## MgTaCo2 (space group P4/mmm), +0.8% biaxial strain in the (001) plane
LDA results
magnetization M: 0.07 μ_B/atom

## ordered Sn<sub>0.5</sub>Ge<sub>0.5</sub>Se<sub>0.5</sub>Te<sub>0.5</sub> (space group R3m)
PET-OMAD-S (machine-learned potential) results
remark: without LO-TO splitting
highest Γ-point phonon frequency: 164 cm⁻¹

## Cd<sub>2</sub>MgS<sub>2</sub>Te (space group Imm2)
HSE06 results
computed band gap: 1.73 eV

## Hf<sub>4</sub>CN<sub>3</sub> (space group P4/mmm)
LDA results
E<sub>form</sub>: -1.95 eV per atom

## Ba<sub>4</sub>PtP (space group P2/m), -1% (010) biaxial strain
MACE-MPA-0 (machine-learned potential) results
lowest q = 0 optical phonon frequency ν<sub>opt</sub> (minus sign if imaginary): 44.49 cm⁻¹

## magnesium peroxide (MgO<sub>2</sub>) (space group Pa-3), -0.5% (001) biaxial strain
RS-DDH results
computed band gap: 8.19 eV
measured: MgO2 (Pa-3): optical gap = 4.41 eV (nanostructure, UV-Vis absorption)

## Ti<sub>2</sub>Nb<sub>4</sub>NiRu<sub>5</sub> (space group I4/mmm)
r²SCAN results
electronic density of states near the Fermi level (within about 0.4 eV): 0.792 states/eV per atom
highest Gamma-point phonon wavenumber of the calculated cell: 299.0 cm⁻¹

## strontium titanate (SrTiO<sub>3</sub>) (space group R-3), +3% (10-10) biaxial strain
HISS results
computed lowest direct band-gap energy E<sub>dir</sub>: 6.060 eV
measured: unstrained SrTiO3 (perovskite, Pm-3m): smallest direct gap = 3.75 eV (ellipsometry)

## ordered Mg<sub>0.25</sub>Zn<sub>0.75</sub>SiAs<sub>2</sub> (space group P1)
r2SCAN+rVV10 results
V/N: 21.8 Å^3/atom

## zincblende aluminum phosphide (space group F-43m), +2% strain applied along the [110] axis
PBEsol+D3 results
strain energy: 2.930 meV atom⁻¹
uniaxial stress (+ tensile, − compressive): 2.338 GPa

## ordered In<sub>0.2</sub>Al<sub>0.8</sub>N (space group R-3m)
PBEsol results
mean long-wavelength refractive index: 2.448
n<sub>e</sub> − n<sub>o</sub>: 0.059
measured: In0.2Al0.8N (alloy, P63mc): size of the birefringence = 0.068 (film, at 413 nm, optically positive, spectroscopic ellipsometry)

## CaAgSi<sub>3</sub> (space group I4mm)
r²SCAN results
bulk resistivity at room temperature: 29.8 micro-ohm cm

## Rb2HgO2 (space group I4/mmm), -2% biaxial strain in the (110) plane
PBEsol results
computed lowest direct band-gap energy E<sub>dir</sub>: 2.161 eV

## Al2SbAs (space group P4/mmm), +2.4% uniaxial strain along [110]
WC results
lowest q = 0 optical phonon frequency ν<sub>opt</sub> (minus sign if imaginary): -91.72 cm⁻¹

## In4Ni4Bi3Sb (space group P-43m)
r²SCAN results
density: 9.370 g/cm³
average nearest-neighbor distance: 2.715 Å
lattice parameter a: 6.347 Å
mean bond length at the Sb site for 4-fold coordination: 2.646 Å
mean bond length at the Bi site for 4-fold coordination: 2.784 Å

## Mg5S2Se2Te (space group R3m)
PBEsol results
conduction-band effective mass: 0.21 m_0